Ag3AlGa2S6 [P31m], P31m chemical order, 33% hetero-pairs | rSCAN (remark: doubtful: it includes the strain energy of another functional's geometry) | formation energy: -0.63 eV per atom
TiVCo4 [F-43m] | r²SCAN | formation energy: -0.12 eV per atom
Na2TlNbO4 [I-42m] | DFT-LDA | formation energy: -2.20 eV per atom
In2Ga2PSb3 [P4mm] | HSE (remark: doubtful: it includes the strain energy of another functional's geometry) | formation energy: 0.11 eV per atom
Ca3SrNb2O9 [P-3m1] | r²SCAN | formation energy: -3.04 eV per atom
SrPdSb2O6 [R3] | r²SCAN | formation energy: -1.37 eV per atom
Ba2TlO3F [P4/nmm] | GGA-PBEsol | formation energy: -2.23 eV per atom
Hg8Ge [I4/mmm] | GGA-PBEsol | formation energy: 0.08 eV per atom
CrCoGe [P-62m] | DFT-LDA (remark: doubtful: it includes the strain energy of another functional's geometry) | formation energy: -0.06 eV per atom
Pb2SiO4 [Pnma] | SCAN (remark: doubtful: it includes the strain energy of another functional's geometry) | formation energy: -2.08 eV per atom [experimental value: Pb2SiO4 (phase not stated): formation enthalpy -1363.1 kJ/mol (298 K)]
CAl4Cl6O [R3m] | MS1 (remark: doubtful: it includes the strain energy of another functional's geometry) | formation energy: -0.99 eV per atom
NbRu2Ni [P4/mmm] | HSE (remark: doubtful: it includes the strain energy of another functional's geometry) | formation energy: -0.27 eV per atom
IrNiCu9Al [P3m1] | HSE (remark: doubtful: it includes the strain energy of another functional's geometry) | formation energy: 0.04 eV per atom
MnIr2Al [P4/mmm] | vdW-DF2 (remark: doubtful: it includes the strain energy of another functional's geometry) | formation energy: -0.58 eV per atom
Rb4IrS4 [C2/m] | MACE-MPA-0 (machine-learned potential) (remark: not the ground state) | formation energy: -0.77 eV per atom
chromium sulfide bromide [C2/m] | rVV10 | formation energy: -0.92 eV per atom
Na4AuI5 [R-3m] | HSE | formation energy: -1.13 eV per atom
MgSc2HfO6 [P-6m2] | HSE (remark: doubtful: it includes the strain energy of another functional's geometry) | formation energy: -3.33 eV per atom
Rh3Ni7 [C2/m] | vdW-DF-cx (remark: doubtful: it includes the strain energy of another functional's geometry) | formation energy: 0.05 eV per atom
Ge2Bi2Te5 [Cm] | MACE-MPA-0 (machine-learned potential) | formation energy: -0.15 eV per atom [experimental value: Ge2Bi2Te5 (P-3m1): formation enthalpy -210 kJ/mol (powder, 298 K, EMF of concentration cells)]
ScGaBr6 [Fm-3m] | GGA-PBEsol | formation energy: -1.15 eV per atom
Pd4Cu5 [Immm] | MACE-MPA-0 (machine-learned potential) | formation energy: -0.09 eV per atom
Eu2Pd2Al [Fdd2] | PET-OMat-S (machine-learned potential) | formation energy: -0.76 eV per atom
K2IrCl2Br4 [I4/mmm] | SevenNet-0 (machine-learned potential) | formation energy: -1.16 eV per atom